First-principles data

crystal & space group & case & theory & remark & calculated minimum vertical band gap [eV] & lab value \\
\hline
monoclinic ordered TiPtS$_{1.5}$Se$_{2.5}$ & Pm & +0.75% [001] uniaxial strain & r²SCAN+D3(BJ) & doubtful: the gap is so narrow that the bands may be crossed or inverted & 0.141 & - \\
monoclinic SrGa$_{4}$O$_{7}$ & C2/c & +1.6% [001] uniaxial strain & DFT-r2SCAN & - & 3.244 & - \\
cubic ordered Sn$_{0.375}$Si$_{0.625}$ & P$\bar{4}$3m & - & vdW-DF-cx & - & 0.583 & - \\
tetragonal AgHg$_{2}$ScSe$_{4}$ & I$\bar{4}$2m & at the lattice parameters of AgHg$_{2}$AlSe$_{4}$ & CAM-B3LYP & - & 4.046 & - \\
orthorhombic V$_{2}$MoO$_{8}$ & Cmm2 & -1% equibiaxial strain in (001) & mTASK & - & 2.246 & - \\
C40 tungsten disilicide & - & - & DFT-HSE06 & - & 1.151 & - \\
trigonal ordered Cd$_{0.25}$Zn$_{0.75}$S$_{0.75}$Te$_{0.25}$ & P3m1 & at a pressure of 0.5 GPa & DD-RSH-CAM & - & 1.570 & - \\
Ca3As2 & P-3m1 & - & BEEF-vdW & doubtful: it relaxed to a cell whose proportions differ from the given one's by over 8% & 1.647 & - \\
PtNi3O6 & R3 & - & MVS & - & 0.590 & - \\
monoclinic BeCu$_{2}$BrCl$_{3}$ & Cm & -0.8% equibiaxial strain in (010) & DFT-PBEsol & - & 2.108 & - \\
InGa3As4 & R3m & - & HISS & - & 1.098 & In0.25Ga0.75As (alloy, F-43m): band gap 1.18 eV (film, strained on GaAs, optical measurement) \\
tetragonal sodium tetraiodoindate (NaInI$_{4}$) & I$\bar{4}$ & - & PBE0 & - & 4.581 & - \\
zincblende cadmium sulphide & F$\bar{4}$3m & [001] axis strained by +1%, remaining dimensions unchanged & rVV10 & - & 0.741 & unstrained CdS (sphalerite, F-43m): band gap 2.42 eV (298 K) \\
cubic Ra$_{2}$ZrSnO$_{6}$ & Fm$\bar{3}$m & +2% equibiaxial strain in (001) & MN15-L & - & 4.752 & - \\
orthorhombic ordered Ga$_{0.75}$Al$_{0.25}$P & Amm2 & at the lattice parameters of Ga$_{3}$AlAs$_{4}$ & DD-RSH-CAM & - & 1.972 & - \\
Pb4Cd2SnTe7 & R3m & - & vdW-DF & doubtful: the gap is so narrow that the bands may be crossed or inverted & 0.788 & - \\
trigonal SrZn$_{2}$P$_{2}$ & P$\bar{3}$m1 & - & HSE06@PBE & - & 1.782 & smallest direct gap 1.89 eV (powder, diffuse reflectance) \\
monoclinic Ba$_{4}$Y$_{3}$LuO$_{10}$ & Cm & -3% equibiaxial strain in (010) & DFT (LDA) & - & 2.352 & - \\
layered lithium niobite & - & +2.4% equibiaxial strain in (11$\bar{2}$0) & GLLB-SC & - & 2.090 & - \\
TiSnO4 & I41md & - & DFT-HSE06 & - & 3.434 & - \\
monoclinic ordered YAgSe$_{1.5}$S$_{0.5}$ & Cm & at a pressure of 6 GPa & DFT-HSE06 & - & 2.338 & - \\
monoclinic Pb$_{2}$SnZnTe$_{4}$ & Pm & - & DFT-HSE06 & - & 1.546 & - \\
tetragonal Ba$_{2}$LaNbO$_{6}$ & I4/m & - & MN12-SX & - & 4.877 & - \\
orthorhombic In$_{2}$Ga$_{4}$AlP$_{7}$ & Imm2 & - & r²SCAN+D3(BJ)-ATM & - & 1.652 & - \\